First-principles data

## Ni₃InSnS₂ in R3̄m, under biaxial strain of -1.5% in the (0001) plane
PET-MAD-S 1.6 (machine-learned potential) results
volume: 16 Å³ per atom

## CaMgPH in P6₃mc
MS0 results
volume: 19 Å³ per atom

## SrAu2GeS2Se2 in P21212
DFT-PBEsol results
hole mass (harmonic mean over directions): 0.469 m_e

## PdS2 in Pnnm, +3.6% biaxial strain in the (100) plane
DFT-r2SCAN results
volume: 18 Å³ per atom
measured: unstrained PdS2 (Pbca): volume 18.99 Å³/atom (diffraction)

## Pt2Sn3 in P21/m
MS-PBEl results
calculated band gap: 0.0 eV

## Ba₂Au₃Pb₄As in P4̄m2, with the lattice vectors of Ba₂Au₃Sn₄As
DFT-r2SCAN results
bulk modulus: 78 GPa

## MnFePd₂ in I4/mmm
SevenNet-l3i5 (machine-learned potential) results
remark: not the ground state
formation energy: -0.1 eV per atom

## Y₃Si₂C₂ in I4/mmm
SevenNet-l3i5 (machine-learned potential) results
formation energy: -0.5 eV per atom